How well do first-principles methods describe SnS2O6F2 (P21/c)?

Volume
- expt.: 14.92 Å³/atom (diffraction)
- calculated, PBE0: 16.49 Å³/atom
- calculated, r2SCAN+rVV10: 14.13 Å³/atom